Computed values

r²SCAN+rVV10 run on trigonal TlLiGeF₆ in P312 finished: volume = 15.0 Å³/atom
HISS run on orthorhombic ordered Hf₀.₇₅Ti₀.₂₅N in Cmmm finished: volume = 11.0 Å³/atom
DFT-PBEsol run on monoclinic TiLa₂BaO₆ in C2/m finished: volume = 15.2 Å³/atom
PET-OMat-S+D3(BJ) (machine-learned potential) run on tetragonal CaGeAs₂ in I4̄2d finished: volume = 24.7 Å³/atom
PET-OMat-S+D3(BJ) (machine-learned potential) run on SrIn2P2 in R-3m finished: volume = 25.9 Å³/atom; vs measured: SrIn2P2 (P63/mmc): volume = 25.86 Å³/atom (90 K, diffraction)
DFT-HSE06 run on Rb2Cu2HfS4 in C222, +3% uniaxial strain along [001] finished: volume = 25.4 Å³/atom
DFT-r2SCAN run on monoclinic Ag₂CuAu₃ in C2/m, uniaxial [010] strain of +3% finished: volume = 16.5 Å³/atom
r²SCAN+rVV10 run on tetragonal Mn₂SrAs₂ in I4/mmm, at a pressure of 0.5 GPa finished: volume = 21.2 Å³/atom